First-principles data

With HSE06, we obtain for rock-salt MgS in Fm-3m a heat of formation of -1.59 eV/atom. Measurements on MgS (Fm-3m) find a formation enthalpy of -345 kJ/mol (298 K, thermochemical tables).
With HSE06+D3, we obtain for In2Te5 in C2/c a heat of formation of -0.26 eV/atom. In experiments on In2Te5 (phase not stated), the formation enthalpy is -191.7 kJ/mol.
With r2SCAN, we obtain for Ca2PbSi3O9 in P-1 a modulus of rigidity (G) of 40 GPa and a Young's modulus E of 102 GPa.
Calculations on the (310) surface of Fe4Co5 in I4/mmm with r2SCAN yield a surface energy of 2.88 J m⁻².
With HSE06, we obtain for Pr3TlO6 in Ia-3 (remark: 4f levels left out) a theoretical energy band gap of 2.34 eV.
Calculations on α-V4As3 in Cmcm with r2SCAN yield a crystal density of 6.62 g/cm^3, a formation energy ΔEcp relative to the most competing phases of 23 meV/atom, an energy of cohesion of 4.51 eV/atom and an electronic density of states at the Fermi level N(EF) of 0.51 per eV per atom.
With r2SCAN+rVV10, we obtain for Y4Ga4O11 in P1 a bulk modulus of 138 GPa.
With r2SCAN, we obtain for the (110) surface of famatinite Cu3SbS4 a surface energy of 0.34 J m⁻².
Calculations on Sr3Ga2N4 in Pnna with HSE06 yield a theoretical energy band gap of 2.76 eV.
With r2SCAN, we obtain for the (010) surface of SnHf3O8 in P2 a surface energy of 1.48 J m⁻².
Calculations on Ru2Dy5Te2 in Cmcm with r2SCAN (remark: 4f moments left out) yield a net magnetic moment μ of 0.00 μ_B/atom.
Calculations on the (105) surface of ZnHf2 in I4/mmm with r2SCAN yield a workfunction of 3.98 eV.